Computed values

SrCaPtAu in C2 by optPBE-vdW => electronic density of states near the Fermi level (within about 0.4 eV) 0.389 states/eV per atom
orthorhombic SrPtAgGe2 in F222, orthorhombic by HSE06 => electronic density of states near the Fermi level (within about 0.4 eV) 0.374 states/eV per atom, highest Gamma-point phonon wavenumber of the calculated cell 200.6 cm⁻¹
VCoAs in P4/nmm by HSE06 => electronic density of states near the Fermi level (within about 0.4 eV) 0.617 states/eV per atom, highest Gamma-point phonon wavenumber of the calculated cell 325.6 cm⁻¹
monoclinic Lu3BiSb2O6 in C2/m, monoclinic by HSE06 (remark: doubtful: the k-mesh, or the interpolation on it, may be too coarse) => electronic density of states near the Fermi level (within about 0.4 eV) 0.158 states/eV per atom, energy of mixing ΔE_mix (reference states: LuBiO2 and LuSbO2, both in space group R-3m) -2.453 meV/atom
tetragonal ScIrCoAl in I-4m2, tetragonal by PBEsol => electronic density of states near the Fermi level (within about 0.4 eV) 0.324 states/eV per atom
orthorhombic CaYIr2Rh2 in Imm2, orthorhombic by PBEsol => electronic density of states near the Fermi level (within about 0.4 eV) 0.780 states/eV per atom, shear modulus (VRH average) 72.77 GPa, Young's modulus E in the Hill approximation 192.4 GPa, highest Gamma-point phonon wavenumber of the calculated cell 253.8 cm⁻¹, energy of mixing ΔE_mix (reference states: CaYIr4 and CaYRh4, both in space group F-43m) -9.615 meV/atom, ν_VRH 0.322
orthorhombic ZrNb2Pd3Zn6 in Imm2, orthorhombic by r2SCAN => electronic density of states near the Fermi level (within about 0.4 eV) 0.355 states/eV per atom
Mg4ZnCd3In4 in P-43m by HSE06 => electronic density of states near the Fermi level (within about 0.4 eV) 0.331 states/eV per atom, highest Gamma-point phonon wavenumber of the calculated cell 200.3 cm⁻¹, energy of mixing ΔE_mix (reference states: MgZnIn and MgCdIn, both in space group F-43m) -2.644 meV/atom
rhombohedral W3Fe in R-3m, rhombohedral by HSE06 => electronic density of states near the Fermi level (within about 0.4 eV) 0.425 states/eV per atom, largest local magnetic moment (spin contribution) 3.053 μB
monoclinic NiPtPd8Bi2 in C2/m, monoclinic, pressure: 1.5 GPa by r2SCAN+SOC => electronic density of states near the Fermi level (within about 0.4 eV) 0.820 states/eV per atom
tetragonal CaMgAg4Se8 in I-4, tetragonal by WC (remark: doubtful: the average over energy may be far from the value at the Fermi level itself, and can even change the other way) => electronic density of states near the Fermi level (within about 0.4 eV) 0.325 states/eV per atom
spinel MnV2O4 by TASK (remark: not the ground state) => electronic density of states near the Fermi level (within about 0.4 eV) 0.649 states/eV per atom, spin polarisation near the Fermi level 100 %, largest local magnetic moment (spin contribution) 4.531 μB [experiment: ordered moment 4.2 μB (for Mn, roughly, at 5 K, by neutron diffraction, on a powder)]
tetragonal ordered MnFe2Al1.5In1.5 in I4/mmm, tetragonal by PBEsol+SOC => electronic density of states near the Fermi level (within about 0.4 eV) 1.039 states/eV per atom, largest local magnetic moment (spin contribution) 2.503 μB, magnitude of the largest atomic orbital magnetic moment 0.068 μB
hexagonal ScS in P63/mmc, hexagonal by r2SCAN => electronic density of states near the Fermi level (within about 0.4 eV) 0.590 states/eV per atom
tetragonal Mg2Y6Ga3Si in I4mm, tetragonal, -1.6% isotropic strain within the (001) plane by v2-sregTM => electronic density of states near the Fermi level (within about 0.4 eV) 0.640 states/eV per atom
CoGe2 in Cmce, +3.6% shear strain between [001] and [100] by mBEEF => electronic density of states near the Fermi level (within about 0.4 eV) 0.413 states/eV per atom